Calculated properties

In experiments on SrSi2 (SrSi2 type, P4332), the bulk modulus is 50.3 GPa. When SrSi2 in P6/mmm is calculated with MACE-MPA-0 (machine-learned potential), the bulk elastic modulus is 49 GPa.
When NbSiC2 in P-4m2 is calculated with PBEsol, the bulk elastic modulus is 198 GPa.
Measurements on SrF2 (Fm-3m) at ambient pressure find a bulk modulus of 71.4 GPa (adiabatic). We ran PBEsol on cubic SrF2 in Fm-3m (at p = 3 GPa) and found that its bulk elastic modulus is 87 GPa.
Experiment gives unstrained PbTiO3 (tetragonal perovskite, P4mm) a bulk modulus of 88 GPa (single crystal, Brillouin light scattering). When tetragonal PbTiO3 in P4mm ((001) biaxial strain, ε = -1%) is calculated with PBEsol, the bulk elastic modulus is 69 GPa.
When L12 AuAg3 is calculated with PBEsol, the bulk elastic modulus is 132 GPa.
Experimentally, unstrained CdTe (F-43m) has a bulk modulus of 43.7 GPa. We ran PBEsol on sphalerite-type CdTe ((001) biaxial strain, ε = +2%) and found that its bulk elastic modulus is 39 GPa.
We ran PET-MAD-S 1.6 (machine-learned potential) on YScGaN3 in P3m1 and found that its bulk elastic modulus is 187 GPa.
When La2Se2S in P-3m1 is calculated with SevenNet-l3i5 (machine-learned potential) (remark: doubtful: it relaxed to a cell whose proportions differ from the given one's by over 8%), the bulk elastic modulus is 59 GPa.